| formula | space group | case | functional | remark | result | lab value |
|---|---|---|---|---|---|---|
| IrHf₃N (130) | #63 | - | r²SCAN | - | work function Φ 4.01 eV | - |
| In₂Mg₃Se₆ | #146 | - | TASK | - | theoretical Eg,dir^TASK − Eg,fund^TASK 0.00 eV | - |
| Fe₂ZrP₁₂ (10-1) | #15 | - | r²SCAN | on (10−1), with the saddle 0.08 eV below the gas | kinetic barrier to dissociative adsorption of NH₃ gas with the r2SCAN meta-GGA 0.00 eV | - |
| SnCa₄₈Ge₇O₆₄ | #225 | - | HSE06 | - | theoretical electronic band gap 4.42 eV | - |
| BiSb3Te6 | R3m | - | r2SCAN+D4 | - | magnetic moment 0.00 Bohr magnetons per atom | - |
| Ruddlesden-Popper Ba2SnO4 | I4/mmm | - | r2SCAN+rVV10 | - | theoretical density 6.66 g/cm³; ΔE vs. competing phases -29 meV/atom; E_coh 5.43 eV atom⁻¹ | Ba2SnO4 (I4/mmm): density 6.4 g/cm³ (nanostructure, experimental, nanocrystalline powder, hydrostatic in toluene) |
| SnSr₃H₂ | #63 | - | HSE06 | - | mean atomic volume 27.1 Å^3/atom | - |
| In₂Ba₃Sb₄ | #58 | - | r2SCAN+rVV10 | - | compression modulus 33 GPa | - |
| Pt₂RbSe₃ | #166 | - | r2SCAN+rVV10 | - | E_form -0.73 eV atom⁻¹ | - |
| CrCu₇Sr₁₆O₂₈ | #1 | - | r2SCAN+U | - | theoretical density 5.37 g/cm³; ΔE vs. competing phases 39 meV/atom | - |
| 1T-ZrS₂ | #164 | - | r2SCAN+rVV10 | - | compression modulus 37 GPa | bulk modulus 32.7 GPa (powder, synchrotron XRD without pressure medium) |
| Co3Pd | P63/mmc | - | r²SCAN | - | maximum local moment m_max 2.05 Bohr magnetons; net magnetization 1.46 T; absolute value of the spin polarization at EF 38 %; lowest energy among non-FM spin configurations, referenced to FM 95 meV per magnetic atom | - |
| InAsO4 | Cmcm | - | HSE06 | - | mean atomic volume 13.2 Å^3/atom | - |
| Be2Sn2AsP3 | C2 | Al on Sn's site | a hydrogen-like model (on r2SCAN's band mass) | a hydrogen-like estimate | acceptor energy level EA measured from the top of the valence band 0.03 eV; energy separation between the deepest defect level and the nearest band edge 0.03 eV | - |
| Ni₁₂FeSi₃ | #123 | - | r²SCAN | the magnetic order is undecided | magnetic moment 0.40 Bohr magnetons per atom | - |
| wurtzite ZnO | P63mc | K on Zn's site | the study of a defect (r2SCAN, along one configuration coordinate) | - | FWHM of the defect emission band at 300 K 0.38 eV; defect electron-phonon coupling strength (Huang-Rhys S) 7.4 | - |